tetragonal strontium iron oxide SrFeO2 (space group P4/mmm); PET-OMat-S (machine-learned potential); atomic volume: 14.4 A^3/atom [expt.: volume 13.84 Å³/atom (diffraction)]
monoclinic In2Ga2SbBi3 (space group Pm); PBEsol; unit cell dimension a: 4.750 Å; cell parameter along the b axis: 4.784 Å; c: 9.506 Å; density ρ: 8.592 g/cm³; nearest-neighbor distance averaged over all atoms: 2.960 Å; lattice parameter β (conventional cell): 90.14 degrees
rhombohedral zinc germanium nitride (ZnGeN2) (space group R3m); LDA; elastic stiffness constant C44: 75.34 GPa
tetragonal titanium tantalum oxide TiTa3O8 (space group P4/mmm); MACE-MPA-0 (machine-learned potential); bulk modulus K: 266 GPa
monoclinic Sn2GeSi3N8 (space group Pm), under biaxial strain of -3% in the (010) plane, other dimensions fixed; PBE0@PBE; calculated minimum direct band gap: 4.251 eV
monoclinic Sn2Si3Ge5 (space group Cm), +2.4% (100) biaxial strain; PBEsol; atomic volume: 24.8 A^3/atom
trigonal Ga4TeSe3 (space group P-3m1), P-3m1 chemical order, 17% hetero-pairs; rev-vdW-DF2; ΔEf: -0.48 eV atom⁻¹
monoclinic Mn-Fe-Ni compound MnFeNi2 (space group C2/m), -1% uniaxial strain parallel to [100]; MACE-MPA-0 (machine-learned potential) (remark: not the ground state); E_strain: 1.112 meV per atom; uniaxial stress (tension positive): -3.137 GPa
monoclinic cadmium mercury zinc sulfide CdHgZn2S4 (space group Cm), -1% (100) biaxial strain; AM05; electron effective mass m*: 0.12 m₀
tetragonal tin monoselenide (SnSe) (space group P42/mmc), cell parameters taken from PtSe; PET-OMat-S (machine-learned potential); elastic stiffness constant C11: 93.01 GPa; elastic stiffness constant C12: 162.8 GPa; elastic stiffness constant C13: 197.9 GPa; elastic stiffness constant C33: 313.1 GPa; elastic stiffness constant C44: -75.86 GPa
hexagonal zinc sulphide; PBEsol0; calculated Eg: 3.78 eV [expt.: band gap 3.91 eV (2H, 2 K, gap at Gamma)]
trigonal Rh-Cu-Al compound Rh2CuAl2 (space group P3m1); PBEsol; ΔEf: -0.49 eV atom⁻¹
orthorhombic Ca6As2Cl3Br3 (space group Pmmm), -1.5% (001) biaxial strain; PBEsol; atomic volume: 26.9 A^3/atom
palladium (Pd); AM05; density of states at the Fermi energy: 2.419 states/eV per atom; ⟨vF⟩: 2.703 10⁵ m/s; G_VRH: 56.47 GPa; Young's modulus (Voigt–Reuss–Hill average): 155.1 GPa; elastic stiffness constant C11: 247.8 GPa; elastic stiffness constant C12: 183.1 GPa [expt.: shear modulus 46 GPa, Young's modulus 121 GPa (isotropic mean value), C11 234.1 GPa (0 K, low-temperature limit), C12 176.04 GPa (single crystal, 300 K)]
orthorhombic Ti2GeSi3 (space group C222), shear strain of +1.8% between the [010] and [001] directions; PBEsol; calculated Eg: 0.00 eV
tetragonal lead tin oxide PbSnO2 (space group P4mm), +1.5% uniaxial strain parallel to [110]; rev-vdW-DF2 (remark: doubtful); hole effective mass mh* harmonically averaged over directions: 2.009 m₀